Calculated properties

| Compound | Symmetry | Case | Theory | Theoretical minimum direct band gap [eV] | experiment |
|---|---|---|---|---|---|
| GeSi5C6 | P31m | - | MS2 | 2.665 | - |
| Sr2PbO4 | P21/m | - | HSE06 | 3.078 | Sr2PbO4 (orthorhombic Pbam): band gap = 1.75 eV (powder, 300 K, UV-Vis diffuse reflectance) |
| YSi2TaO8 | I-4m2 | - | r2SCAN | 4.041 | - |
| Cs2LiInCl6 | P-3m1 | uniaxial ε_[1-100] = +1.5%, ε⊥ = 0 | r2SCAN+D3(BJ)-ATM | 4.240 | - |
| HgZn3STe3 | R3m | - | GW (G0W0 from HSE06) | 0.772 | - |
| GeZr3O8 | I-42m | - | TASK | 5.440 | - |
| Ba3NiO4 | I4/mmm | - | GAM | 1.093 | - |
| Hf2SnS5Se | P3m1 | - | optB86b-vdW | 1.389 | - |
| kawazulite (Bi2Te2Se) | - | - | HSE06+D3(BJ) | 0.380 | band gap = 0.3 eV |
| Be2Zn3S3Te2 | R3m | - | SG4 | 0.510 | - |
| SnHfO3 | R3m | -3% isotropic strain within the (0001) plane | HSE06 | 3.738 | - |
| RbCa2TaO5 | Immm | - | r2SCAN+D3(BJ)-ATM | 3.833 | - |